Calculated properties

At the GGA-PBE level, Sr₂TaSnO₆ (P4/mmm, no. 123) shows a cell volume per atom of 14.3 Å^3/atom.
At the r²SCAN level, SiGe (C2/c) (at 2 GPa) shows a cell volume per atom of 20.9 Å^3/atom.
At the GGA-PBEsol level, PbSc₂ZrO₆ (R32, no. 155) (at a pressure of 8 GPa) shows a cell volume per atom of 12.0 Å^3/atom.
At the r²SCAN level, PbSnSbCl (R3m, no. 160) (ε_biax = +1% in the (0001) plane) shows a cell volume per atom of 31.4 Å^3/atom.
At the PBEsol+D3 level, GaSbSe2Te (R3m) shows a cell volume per atom of 24.7 Å^3/atom.
According to DFT-LDA, ordered Si₀.₅Ge₀.₅O₂ (I4₁md, no. 109) has a cell volume per atom of 8.5 Å^3/atom.
At the CHGNet 0.3.0 (machine-learned potential) level, V2CN (P-3m1) shows a cell volume per atom of 8.8 Å^3/atom.
At the DFT-LDA level, MgCdSn₂O₆ (R3, no. 146) shows a cell volume per atom of 11.8 Å^3/atom.
At the GGA-PBE level, ordered Zr₀.₅Ti₀.₅Si₂ (F222, no. 22) (ε_biax = +0.8% in the (001) plane) shows a cell volume per atom of 15.7 Å^3/atom.
According to MACE-MPA-0 (machine-learned potential), Sc₂In (P6₃/mmc, no. 194) (ε_biax = -0.5% in the (112̄0) plane) has a cell volume per atom of 23.2 Å^3/atom.
At the PET-OMAD-S (machine-learned potential) level, GeSi₂O₆ (C222, no. 21) ([001] axis strained uniaxially by -0.75%) shows a cell volume per atom of 14.6 Å^3/atom.
At the GGA-PBE level, GeSnSTe (P4/mmm, no. 123) (at a pressure of 4 GPa) shows a cell volume per atom of 25.1 Å^3/atom.
According to PBE+D3(BJ), BiSb₃Se₂Te₄ (R3m, no. 160) (ε_biax = -4.5% in the (0001) plane) has a cell volume per atom of 28.8 Å^3/atom.
According to GGA-PBEsol, Ca₂CuO₂Cl₂ (I4/mmm, no. 139) (ε_biax = -1.2% in the (001) plane) has a cell volume per atom of 15.5 Å^3/atom. As measured, unstrained Ca2CuO2Cl2 (I4/mmm) has a volume of 15.99 Å³/atom (diffraction).
At the GGA-PBE level, CSi₃ (P2₁/m, no. 11) shows a cell volume per atom of 15.2 Å^3/atom.
At the GGA-PBEsol level, InGaO3 (Cm) (-2.4% biaxial strain in the (010) plane) shows a cell volume per atom of 11.7 Å^3/atom. Experiment gives unstrained InGaO3 (P63/mmc) a volume of 11.42 Å³/atom (diffraction).
At the GGA-PBEsol level, TaNO (C2/m) (-1.6% uniaxial strain along [100]) shows a cell volume per atom of 13.3 Å^3/atom. When unstrained TaNO (C2/m) is measured, the volume is 13.51 Å³/atom (diffraction).
At the PET-MAD-S 1.6 (machine-learned potential) level, RuPtCu₂Al₈ (C222, no. 21) (ε_biax = -2.25% in the (001) plane) shows a cell volume per atom of 14.8 Å^3/atom.
At the GGA-PBEsol level, CrB-type CaSi (Cmcm) shows a cell volume per atom of 23.0 Å^3/atom. As measured, it has a volume of 24.22 Å³/atom (diffraction).
According to DFT-LDA, GeSSe (Cc, no. 9) has a cell volume per atom of 23.5 Å^3/atom.
At the PET-OMAD-S (machine-learned potential) level, In₂GeSiO₇ (Cm, no. 8) ([100] axis strained uniaxially by -3%) shows a cell volume per atom of 12.4 Å^3/atom.
According to RPBE, Si has a cell volume per atom of 20.9 Å^3/atom. In the lab, Si (Fd-3m) shows a volume of 20.02 Å³/atom (diffraction).
According to PET-OMAD-S (machine-learned potential), GeSb₂S₄ (I4̄m2, no. 119) (at a pressure of 3 GPa) has a cell volume per atom of 21.4 Å^3/atom.
At the r²SCAN level, Ta₂O₅ (Pmm2, no. 25) shows a cell volume per atom of 12.5 Å^3/atom. Experiment gives Ta2O5 (Pmmm) a volume of 12.73 Å³/atom (diffraction).